Simulation summary

| crystal | symmetry | case | theory | remark | result | observed |
|---|---|---|---|---|---|---|
| cubic Ni3 Pb4 Pr3 | I4̄3d, cubic | - | DFT-PBE | - | V/N 24 Å^3/atom | - |
| tetragonal Mo8 N5 | P4̄m2, tetragonal | - | PET-OMat-S (machine-learned potential) | - | V/N 12 Å^3/atom | - |
| orthorhombic Cd1 Pb3 Se1 Te3 | Pmmm, orthorhombic | ε_[010] = -2.4%, uniaxial | DFT-PBE | doubtful | ΔE vs. the undeformed cell 6.633 meV per atom | - |
| perovskite LaLuO₃ | - | ε_[001] = +3%, uniaxial | MACE-MPA-0+D3(BJ) (machine-learned potential) | - | ΔE vs. the undeformed cell 7.413 meV per atom; uniaxial normal stress (compression negative) 5.640 GPa | - |
| Se | P3121 | - | PBE+D3(BJ) | - | incompressibility 28 GPa | bulk modulus = 9.27 GPa (hexagonal, piston displacement) |
| trigonal ordered Ga₀.₂₅Al₀.₇₅N | P3m1, trigonal | ε = +1.6% along [0001], all other strain components zero | DFT (LDA) | - | mean nearest-neighbor separation 1.899 angstrom; shortest center-to-vertex distance in the Al coordination polyhedron 1.892 angstrom; distance from Al to its farthest first-shell neighbor 1.906 angstrom | - |
| hexagonal Cd1 Ir1 Th1 | P6̄2m, hexagonal | - | DFT-PBEsol | without LO-TO splitting | highest phonon wavenumber at q = 0 (without LO–TO splitting) 176 cm-1 | - |
| monoclinic Ge3 Pd1 Pt3 Si1 | Pm, monoclinic | - | DFT-PBEsol | - | V/N 16 Å^3/atom | - |
| hexagonal ordered W₀.₇₅Mo₀.₂₅S₂ | P6̄m2, hexagonal | sheared by +2.4% between the [0001] and [112̄0] axes | GFN1-xTB (tight binding) | doubtful: it relaxed to a cell whose proportions differ from the given one's by over 8% | ΔE vs. the undeformed cell 0.320 meV per atom; σ_shear 0.243 GPa | - |
| orthorhombic B8 Fe1 Mg3 | Cmmm, orthorhombic | biaxial ε∥ = +0.5%, (001) plane | DFT (r2SCAN) | - | D(E) averaged from about 0.4 eV below to about 0.4 eV above EF 0.267 states/eV per atom; spin polarization near the Fermi level -13.27 %; max. atomic spin moment ms 2.981 μ_B | - |
| tetragonal As2 Co2 La1 | I4/mmm, tetragonal | biaxial ε∥ = +1.5%, (001) plane | DFT-PBEsol | - | a-axis length 4.087 angstrom; unit-cell parameter c 10.03 angstrom; density 8.058 g/cm3; mean nearest-neighbor separation 2.508 angstrom; shortest center-to-vertex distance in the As coordination polyhedron 2.335 angstrom; distance from As to its farthest first-shell neighbor 2.335 angstrom | unstrained As2 Co2 La1 (I4/mmm): a = 4.044, c = 10.52 Å (298 K, diffraction) |
| CuPt-ordered In₀.₅Ga₀.₅As | R3m, rhombohedral | biaxial ε∥ = +1.2%, (0001) plane | DFT-PBEsol | - | strain perpendicular to the (0001) plane -0.652 % | - |
| Na3Cl2F | I4/mmm | - | PBE+D3(BJ) | - | computed minimum direct band gap 5.010 eV | - |
| cubic TiO₂ | Fm3̄m, cubic | - | PET-OMat-S+D3(BJ) (machine-learned potential) | - | energy difference ΔE with respect to the P42/nmc phase 153.2 meV per atom | - |
| Na5Cl4Br | R-3m | -2.25% biaxial strain in the (0001) plane | DFT (r2SCAN) | - | V/N 22 Å^3/atom | - |
| tetragonal Al2 La1 O6 Sc1 | I4̄2m, tetragonal | - | SevenNet-l3i5 (machine-learned potential) | - | heat of formation -3.2 eV per atom | - |
| trigonal Ge1 Se1 Sn2 Te2 | P3̄m1, trigonal | biaxial ε∥ = +1.6%, (0001) plane | DFT-PBEsol | - | V/N 28 Å^3/atom | - |
| bcc Ca | - | - | DFT-PBEsol | - | D(E) averaged from about 0.2 eV below to about 0.2 eV above EF 1.543 states/eV per atom; C11 13.81 GPa; C12 17.73 GPa; C44 11.71 GPa | - |
| PtTi2 | Immm | - | DFT-PBEsol | - | density 9.973 g/cm3; mean nearest-neighbor separation 2.716 angstrom; a-axis length 2.716 angstrom; b lattice parameter 4.576 angstrom; unit-cell parameter c 7.792 angstrom; mean bond length between the Ti site and its 4 nearest neighbours 2.727 angstrom | - |
| monoclinic Cd1 Ge1 H2 O4 | Pm, monoclinic | - | MACE-MPA-0 (machine-learned potential) | - | Hill shear modulus 55.66 GPa; isotropic Young's modulus in the Voigt–Reuss–Hill (VRH) scheme 142.7 GPa; Voigt-Reuss-Hill Poisson ratio ν_VRH 0.281; polycrystalline longitudinal sound velocity 5.757 km/s; transverse sound velocity vt of the polycrystalline aggregate 3.176 km/s; Debye temperature (elastic) 498.5 K | - |
| hexagonal As3 B5 Ga1 N3 | P6̄m2, hexagonal | - | rev-vdW-DF2 | doubtful | unit-cell parameter c 19.83 angstrom; mean bond length between the As site and its 3 nearest neighbours 1.838 angstrom | - |
| orthorhombic Co1 Ge1 Ni1 Si1 | Pmc2₁, orthorhombic | - | DFT-PBE | - | V/N 13 Å^3/atom | - |
| MnFe2Pt | Pmm2 | +3% uniaxial strain along [010], other dimensions held | DFT-PBE | - | computed energy band gap 0.0 eV | - |
| ilmenite TiFeO₃ | R3̄, rhombohedral | biaxial ε∥ = +2.4%, (0001) plane | DFT-PBE | - | V/N 11 Å^3/atom | unstrained TiFeO3 (R-3): volume = 10.53 Å³/atom (diffraction) |